formula	symmetry	system	theory	remark	result	expt.
Ti9Nb	P-6m2	+1.5% uniaxial strain along [0001]	r²SCAN	-	unit cell dimension a 2.916 Å; unit-cell edge length c 23.80 Å; volumetric mass density 4.961 g/cm^3; avg. NN distance r_NN 2.883 Å; minimum first-shell distance around Nb 2.916 Å; largest Nb–ligand distance in the first coordination shell 3.001 Å	-
intermetallic MnCoPd3Ni3	P4mm	+2% uniaxial strain along [001], other dimensions held	GGA-PBE	-	computed energy gap 0.00 eV	-
Zn3InAlO6 (zinc indium aluminum oxide)	R3m	+2% biaxial strain in the (0001) plane	PET-OMat-S (machine-learned potential)	-	volume per atom 12.2 Å³/atom	-
CO2	P6222	-	GGA-PBEsol	without LO-TO splitting	highest-frequency Γ mode without LO–TO splitting 1243 cm^-1	CO2 (alpha-CO2 (cubic), Pa-3): highest zone-centre phonon = 2344 cm⁻¹ (film, 65 K, infrared transmission spectroscopy)
W2CoB2 (tungsten cobalt boride)	Immm	-1% uniaxial strain along [100]	PET-OMAD-S (machine-learned potential)	-	volume per atom 10.0 Å³/atom	unstrained W2CoB2 (Immm): volume = 10.26 Å³/atom (diffraction)
MnHfSi	Cmcm	-	MACE-MPA-0 (machine-learned potential)	-	G_Hill 86.43 GPa; Young's modulus (Voigt–Reuss–Hill average) 216.0 GPa; maximum zone-centre vibrational frequency of the computational cell 322.1 cm^-1; Poisson's ratio (Voigt–Reuss–Hill average) 0.249; isotropic aggregate V_P 5.198 km/s; polycrystalline shear wave velocity 3.003 km/s	-
Ta2AsP	P-6m2	+1% uniaxial strain along [11-20]	GGA-PBEsol	without LO-TO splitting	highest-frequency Γ mode without LO–TO splitting 379 cm^-1	-
intermetallic MnCoNi6	P4/mmm	-	MEAM (force field)	without LO-TO splitting	highest-frequency Γ mode without LO–TO splitting 318 cm^-1	-
LiOs2AgO6 (lithium osmium silver oxide)	R32	-	PET-OMat-S (machine-learned potential)	without LO-TO splitting	highest-frequency Γ mode without LO–TO splitting 654 cm^-1	-
B3N2P	P3m1	-	GGA-PBEsol	-	volume per atom 7.6 Å³/atom	-
ordered Sn0.25Si0.75	P3m1	-	rev-vdW-DF2	-	D(E) averaged from about 0.4 eV below to about 0.4 eV above E_F 0.159 states/eV per atom	-
ordered PtSTe0.75Se0.25	-	two-dimensional (2D) nanosheet	LDA	doubtful	electron affinity (EA) 4.12 eV	-
VCrCl6	-	sheet, +1% uniaxial strain in its plane, at right angles to a shortest lattice vector, other dimensions held	HSE06	doubtful: the cells may differ in a second way, such as a distortion that only some of them made, so their differences needn't come from the stated change	computed energy gap 2.91 eV	-
tausonite (strontium titanate)	-	+1% biaxial strain in the (111) plane	PET-MAD-S 1.6 (machine-learned potential)	-	volume per atom 12.1 Å³/atom	unstrained SrTiO3 (Pm-3m): volume = 11.85 Å³/atom (diffraction)
ordered Hf0.5Zr0.5O2	P-4m2	+0.8% uniaxial strain along [110]	GGA-PBE	-	⟨ε_⊥⟩ -0.157 %	-
intermetallic MnPdPtNi	Pmmm	-	MACE-MPA-0 (machine-learned potential)	-	lowest q = 0 optical phonon frequency ν_opt (minus sign if imaginary) 116.1 cm^-1	-
ordered In0.5Al0.5P	P-4m2	-0.5% biaxial strain in the (001) plane	GGA-PBE	-	volume per atom 23.3 Å³/atom	-
intermetallic PdNiSn2	P21/m	-	GGA-PBEsol	doubtful: it includes the strain energy of another functional's geometry	heat of formation -0.38 eV atom⁻¹	-
GeSi3O8	P312	-	r²SCAN	-	volume per atom 16.1 Å³/atom	-
zinc blende Si0.5Ge0.5	-	+2% uniaxial strain along [111]	r²SCAN	-	volume per atom 21.6 Å³/atom	-
Ti3Nb3Al2C4	P3m1	+1.5% biaxial strain in the (0001) plane	r²SCAN	-	D(E) averaged from about 0.4 eV below to about 0.4 eV above E_F 0.312 states/eV per atom	-
Bi2O2Se	I4/mmm	-0.75% uniaxial strain along [001]	GGA-PBEsol	-	lowest q = 0 optical phonon frequency ν_opt (minus sign if imaginary) 57.99 cm^-1	-
MoHfCN	P3m1	-	LDA	-	D(E) averaged from about 0.2 eV below to about 0.2 eV above E_F 0.353 states/eV per atom; mean carrier speed at the Fermi energy 3.608 10⁵ m/s	-
CsHgSe	Cmcm	on the lattice of CsAuSe	r²SCAN	-	avg. NN distance r_NN 3.004 Å; average distance from the Hg site to its 2 nearest neighbors 2.807 Å	-